Cu2CaSiS4 (space group I-42m)
functional: RS-DDH
calculated band gap: 3.04 eV

TaAu2 (space group P63/mmc, No. 194)
functional: PET-OMat-S (machine-learned potential)
shear modulus (Hill average): 44.59 GPa
Young's modulus (Hill average): 123.9 GPa
elastic constant C11: 270.1 GPa
elastic constant C12: 179.5 GPa
elastic constant C13: 118.5 GPa
elastic constant C33: 311.8 GPa

Sn2Pb2SSe3 (space group R3m, No. 160)
functional: AM05
remark: doubtful: the gap is so narrow that the bands may be inverted
hole mass (harmonic mean over directions): 0.273 m_e

hexagonal MoP
functional: r2SCAN+SOC
volume: 14.4 Å³ per atom
experiment: volume = 14.35 Å³/atom (diffraction)

FeB-type TiSi (space group Pnma), -0.5% biaxial strain in the (001) plane
functional: r2SCAN
phonon-limited resistivity at 300 K: 20.2 μΩ cm
experiment: unstrained TiSi (orthorhombic, Pnma): resistivity = 63 μΩ cm

ZrTi2S3Se3 (space group P3m1, No. 156)
functional: r2SCAN+D3(BJ)
density: 4.445 g/cm³
mean distance to the nearest neighbour: 2.526 Å
lattice constant a: 3.560 Å
lattice constant c: 17.70 Å
mean distance from the Ti site to its 6 nearest neighbours: 2.478 Å

wurtzite AlN (space group P63mc)
functional: LDA
calculated smallest direct gap: 4.638 eV
experiment: band gap = 6.2 eV (2H, direct)

KNa2Hg3SbP (space group R3m, No. 160)
functional: r2SCAN
volume: 30.6 Å³ per atom

Ni4Zn3Al (space group I4/mmm, No. 139)
functional: HSE06
remark: without LO-TO splitting
highest zone-center phonon: 324 cm⁻¹

NaMoTl2F6 (space group Fm-3m, No. 225)
functional: SevenNet-0 (machine-learned potential)
volume: 17.3 Å³ per atom
experiment: volume = 16.17 Å³/atom (diffraction)

InGa3As3Sb (space group Pm)
functional: PET-OMat-S (machine-learned potential)
bulk modulus: 51 GPa

TiMo5Ge2 (space group P-4m2, No. 115)
functional: PBEsol
elastic constant C33: 435.3 GPa
elastic constant C44: 114.0 GPa
Poisson's ratio (Hill average): 0.273
longitudinal speed of sound in a polycrystal: 6.566 km/s
transverse speed of sound in a polycrystal: 3.667 km/s
elastic Debye temperature: 495.6 K

MoTiSiGe3 (space group C2, No. 5), (010) plane strained biaxially by -0.75%
functional: r2SCAN
remark: without LO-TO splitting
highest zone-center phonon: 369 cm⁻¹

Sr2AgAuO4 (space group C2/m, No. 12), (100) plane strained biaxially by +0.5%
functional: PET-OMat-S (machine-learned potential)
lowest optical phonon at the zone centre (negative if imaginary): 52.79 cm⁻¹

Pd2InF8 (space group C2/m), -1% uniaxial strain along [010]
functional: rMS-RPBEl
density of states within about 0.4 eV of the Fermi level: 0.225 states/eV per atom

Ca3NbO4 (space group P2/c, No. 13)
functional: PBEsol
remark: without LO-TO splitting
highest zone-center phonon: 491 cm⁻¹